Calculated properties

Within PBEsol, the Cr-Ru-Ir compound CrRuIr2 (P4/mmm, no. 123) (fixed NbRuIr2 cell) is found to have a bulk modulus of 206 GPa. YNbNi2Sn2 (R3m) was studied in MACE-MPA-0 (machine-learned potential), where its bulk modulus equals 117 GPa. Within rVV10, MoTe2 (molybdenum telluride) (C2/m, no. 12) is found to have a bulk modulus of 41 GPa. In experiments on MoTe2 (P63/mmc), the bulk modulus is 39.41 GPa (powder, synchrotron X-ray diffraction in a diamond anvil cell). HfZr3Pb2As2 (hafnium zirconium lead arsenide) (P3m1, no. 156) (fixed HfZr3Sb2As2 cell) was studied in r2SCAN, where its bulk modulus equals 118 GPa. Within PBEsol, the Zr-Nb-Co compound Zr2NbCo2 (Immm, no. 71) is found to have a bulk modulus of 166 GPa. Ir3AgCu2Al2 (Pmmm) was studied in PBEsol, where its bulk modulus equals 220 GPa. Within MACE-MPA-0 (machine-learned potential), AgCuP2O4 (P1, no. 1) is found to have a bulk modulus of 44 GPa. Cs4MgCdSi2 (cesium magnesium cadmium silicide) (C2/m, no. 12) was studied in r2SCAN, where its bulk modulus equals 14 GPa. Within r2SCAN, Ge3Sn2Se2Te3 (C2/m, no. 12) is found to have a bulk modulus of 42 GPa. Mg2HfTiN4 (P1) was studied in PET-OMAD-S (machine-learned potential), where its bulk modulus equals 186 GPa. Pt2Mg3 (P-3m1) was studied in AM05, where its bulk modulus equals 93 GPa. Within r2SCAN, Sr4SSe3 (Cmmm, no. 65) (fixed Ba4SSe3 cell) is found to have a bulk modulus of 20 GPa. CuSr2O2I (R-3m, no. 166) was studied in SevenNet-l3i5 (machine-learned potential), where its bulk modulus equals 46 GPa. HgCd2SnS4 (mercury cadmium tin sulfide) (Cmmm, no. 65) was studied in PET-MAD-S 1.6 (machine-learned potential), where its bulk modulus equals 63 GPa. Within LDA, the Sc-Sn compound Sc3Sn (Pm-3m, no. 221) is found to have a bulk modulus of 76 GPa. Within r2SCAN, the Mn-Pd-Pt compound MnPd2Pt9 (P4/mmm, no. 123) (fixed MnCo2Pt9 cell) is found to have a bulk modulus of 283 GPa.